Sc3GaO in P63/mmc, Sn at the Ga position, 1 in 6 by DFT-r2SCAN -> density of states within about 0.4 eV of the Fermi level 0.777 states/eV per atom
AgCuF3(100) surface in Pnma, 5.5 Å film by DFT-r2SCAN (remark: doubtful) -> ionization potential 6.37 eV
15R-SiC in R3m, W at the Si position (site 4 of 5), 1 in 35 by DFT-PBEsol -> net spin moment of the cell 2 μB, largest spin moment on one atom 0.767 μB
MgRh4Zn3 in R-3m, (11-20) surface, 4.2 Å film by PET-MAD-S 1.6 (machine-learned potential) -> surface energy 1.76 J/m²
TaSnSe4 in C2/m, 2D sheet, 1 layer by HSE06+D3(BJ) (remark: doubtful) -> work function 5.27 eV
Ca2Pt3Sn in R-3m, Pd at the Pt position, 1 in 12 by DFT-PBEsol -> lattice constant a 5.614 Å, lattice constant c 12.89 Å, mean distance from the doped site to its 12 nearest neighbours 2.991 Å, change in volume per atom 0.084 %
MgPb2S3(10-10) surface in P-3m1, 13.8 Å film by HISS -> calculated smallest direct gap 1.956 eV
TiPt2 in Immm by vdW-DF-cx -> calculated band gap 0.00 eV
Cu2CoTi3S8 in R-3m by DFT-PBEsol -> density of states within about 0.4 eV of the Fermi level 0.481 states/eV per atom, spin polarisation near the Fermi level 6.10 %, largest spin moment on one atom 0.188 μB
Rb5H3Cl2(100) surface in C2/m, 12.5 Å film by r2SCAN+D3(BJ)-ATM+SOC -> electron affinity 0.81 eV
Sc2S3 in C2/c, neutral Sc monovacancy (site 2 of 2), 30-atom cell by DFT-PBEsol (remark: doubtful: the moment doesn't fit the electron count, so bands are partly filled on this k-mesh) -> net spin moment of the cell 2.438 μB, largest spin moment on one atom 0.319 μB
PbZnSeTe in P3m1, 2D sheet, 1 layer by r2SCAN+D3(BJ) -> mean electron mass 0.22 electron masses
K3Ni2F7 in I4/mmm, Cs at the K position (9-fold site), 1 in 6 by PBEsol+DMFT (remark: not the ground state) -> largest lasting moment of a d shell in the paramagnet 1.931 μB, largest instantaneous moment of a d shell 1.948 μB
ordered Sc0.2Al0.8N in Immm by HSE06+BSE -> refractive index at 589 nm with excitons 2.397 [lab value: Sc0.2Al0.8N (wurtzite, P63mc): refractive index 2.124 (film, at 1550 nm, in the basal plane, prism coupling)]
D03 Fe3Ge, Zn at the Ge position, 1 in 8 by DFT-PBEsol (remark: doubtful: the average over energy may be far from the value at the Fermi level itself, and can even change the other way) -> density of states within about 0.4 eV of the Fermi level 0.932 states/eV per atom, spin polarisation near the Fermi level -3.37 %
ordered WSe0.5Te1.5, As at the Te position (site 1 of 3) in a sheet, 1 in 18 by DFT-HSE06 (remark: doubtful) -> work function 4.77 eV
Mg3Y2Si3N8 in Pm, neutral N monovacancy (site 1 of 6), 32-atom cell, from the pure elements by DFT-r2SCAN -> defect formation energy 3.05 eV
Nb2W, (001) film, about 10 Å thick, with Ta for the outermost Nb by DFT-PBEsol -> density of states within about 0.2 eV of the Fermi level 1.073 states/eV per atom
α-PbO2(010) surface, 11.9 Å film by DFT-r2SCAN -> ionization potential 7.59 eV
ordered MoS1.5Te0.5 in P2/m, 2D sheet, 2 layers by N12-SX -> calculated smallest direct gap 2.015 eV
Sc4GaC2Bi in P-6m2, (11-20) surface, 8.4 Å film by HISS (remark: doubtful: it includes the strain energy of another functional's geometry) -> surface energy 1.47 J/m²
ScTiSi, (001) slab, about 7 Å thick (on the ordered crystal's own axes) by HSEsol (remark: doubtful) -> work function 3.13 eV
BaAuIn2Si in I4mm, neutral Si-on-Au antisite defect, 25-atom cell by rev-vdW-DF2 -> density of states within about 0.4 eV of the Fermi level 0.337 states/eV per atom
Na3BiO4(010) surface in P2/c, 13.4 Å film by DFT-r2SCAN -> electron affinity 3.50 eV
Nb3WS8 in R-3m by rev-vdW-DF2 -> volume 19.0 Å³ per atom
fluorite-type AuAl2, Hf at the Au position, 1 in 16 by r2SCAN+SOC (remark: doubtful) -> substitution energy 3.58 eV
LaNiCu2(11-20) surface in R3m, 8.2 Å film by DFT-PBEsol -> density of states within about 0.2 eV of the Fermi level 0.656 states/eV per atom
PtZnIn(110) surface in F-43m, 8.7 Å film by DFT-PBEsol -> surface energy 1.02 J/m²
PdAu7 in Fm-3m, Ag at the Au position (next to 12 Au), 3.57% Ag by DFT-r2SCAN -> lattice constant a 8.184 Å, mean distance from the doped site to its 12 nearest neighbours 2.887 Å, change in volume per atom -0.212 %
Fe4IrAl5 in P4/mmm, (110) surface, 4.1 Å film by DFT-HSE06 (remark: doubtful) -> spin polarisation near the Fermi level 62.55 %
Fe11CoNi4 in C2/m by DFT-HSE06 -> density of states within about 0.4 eV of the Fermi level 0.298 states/eV per atom, spin polarisation near the Fermi level -29.43 %, largest spin moment on one atom 3.133 μB
Zr6C2N(110) surface in P42/mnm, 7.7 Å film by DFT-PBEsol -> work function 3.32 eV